Simulation summary

[GGA-PBEsol] tetragonal strontium magnesium tungstate, -0.8% [001] uniaxial strain: mean lateral strain ε_lat = 0.251 %
[PBE+U] GdRuC4 [Pbam]: maximum spin magnetic moment on a single atom = 6.880 Bohr magnetons
[GGA-PBEsol] AuPdSnBi [P3m1], lattice fixed to that of AuCuSnBi (remark: doubtful): mean magnitude of the group velocity on the Fermi surface = 8.318 10⁵ m/s
[SCAN] iron palladium [Pm-3m] (remark: not the ground state; doubtful: it includes the strain energy of another functional's geometry): ΔE relative to the CuPt-type structure = -7.67 meV atom⁻¹
[GGA-PBEsol] ordered Ge0.75Si0.25O2 [C2/m], -2.4% [001] uniaxial strain: hole effective mass (harmonic mean over directions) = 1.403 m_0, strain energy per atom = 3.534 meV atom⁻¹, uniaxial stress (+ tensile, − compressive) = -4.977 GPa
[GGA-PBE] FeCu2 [Fm-3m]: net magnetization = 0.97 Bohr magnetons per atom
[MACE-MPA-0 (machine-learned potential)] RbCuAlN2 [P-4m2]: C11 = 98.51 GPa, C12 = 29.90 GPa, C13 = 23.43 GPa, C33 = 80.76 GPa, C44 = -11.91 GPa
[PET-OMat-S+D3(BJ) (machine-learned potential)] KLaNBr [R3m], ε_biax = -0.8% in the (11-20) plane: atomic volume = 24.7 Å^3/atom
[rigid-ion Morse (force field)] antifluorite dilithium oxide (remark: without LO-TO splitting): ω_max(Γ) = 561 cm⁻¹ [experiment: highest zone-centre phonon = 520 cm⁻¹ (antifluorite, powder, Raman spectroscopy)]
[HSE] orthorhombic tridymite (silicon(IV) oxide) [C2221]: calculated direct gap E_g,dir = 7.371 eV [experiment: SiO2 (P42/mnm): optical gap = 8.75 eV (single crystal, 290 K, optical absorption threshold)]
[rVV10] zinc(II) chloride [R-3m]: C33 = 31.19 GPa, C44 = 6.23 GPa, Poisson's ratio (Hill) = 0.312
[MACE-MPA-0 (machine-learned potential)] Ga4P3N [Amm2]: atomic volume = 18.4 Å^3/atom
[HSE03] magnesium silicon nitride [R3m], lattice fixed to that of MgGeN2: calculated direct gap E_g,dir = 2.234 eV [experiment: MgSiN2 (Pna21): smallest direct gap = 6.35 eV (film, optical transmittance)]
[GGA-PBEsol] InLi3Se2 [Cmme]: distance from lithium to the furthest atom in its first coordination sphere = 2.615 Å
[DFT-LDA] Ge3Si [P-4m2], -3% biaxial strain in the (100) plane, other dimensions held: lowest Γ-point phonon frequency excluding acoustic modes (imaginary reported as negative) = 76.27 cm⁻¹
[PET-OMAD-S (machine-learned potential)] wurtzite magnesium telluride, +3% [1-100] uniaxial strain: strain energy per atom = 3.031 meV atom⁻¹, uniaxial stress (+ tensile, − compressive) = 1.008 GPa
[GGA-PBE] ordered Hf0.5Zr0.5W0.5Mo1.5 [R3m], ε_biax = -3% in the (0001) plane: DOS within ~0.2 eV of E_F = 0.491 states/eV per atom
[GGA-PBE] Au3Ag2In2Sn2 [Imm2], ε_biax = -1.5% in the (100) plane: DOS within ~0.2 eV of E_F = 0.362 states/eV per atom, strain energy per atom = 2.738 meV atom⁻¹, average in-plane stress (σ_xx + σ_yy)/2 (tensile > 0) = -1.258 GPa
[GGA-PBEsol] CoAgCu2 [Pmm2], +1.6% uniaxial strain along [001], other dimensions held: mean nearest-neighbour distance = 2.534 Å, distance from cobalt to the closest atom in its first coordination shell = 2.541 Å, distance from cobalt to the furthest atom in its first coordination sphere = 2.694 Å
[r²SCAN] ordered Al0.5Ga0.5N [P3m1], ε_biax = -3% in the (11-20) plane: length of lattice vector a = 3.091 Å, cell parameter along the c axis = 4.940 Å, mass density = 4.943 g/cm^3, mean nearest-neighbour distance = 1.876 Å, distance from gallium to the closest atom in its first coordination shell = 1.905 Å, distance from gallium to the furthest atom in its first coordination sphere = 1.928 Å
[GGA-PBE] MgCd2ZnSe4 [I-4]: length of lattice vector a = 6.034 Å, cell parameter along the c axis = 12.04 Å, mass density = 4.777 g/cm^3, mean nearest-neighbour distance = 2.554 Å, distance from magnesium to the closest atom in its first coordination shell = 2.590 Å, distance from magnesium to the furthest atom in its first coordination sphere = 2.590 Å
[PET-MAD-S 1.6 (machine-learned potential)] In4PAs3 [Pmm2]: bulk modulus K = 58 GPa
[DFT-LDA] TaAl [Cmmm], on the lattice of WAl: DOS within ~0.2 eV of E_F = 0.425 states/eV per atom, mean magnitude of the group velocity on the Fermi surface = 6.137 10⁵ m/s
[GGA-PBE] cubic SrVO3 [Pm-3m], ε_biax = -1.5% in the (110) plane: atomic volume = 11.4 Å^3/atom [experiment: unstrained SrVO3 (Pm-3m): volume = 11.33 Å³/atom (diffraction)]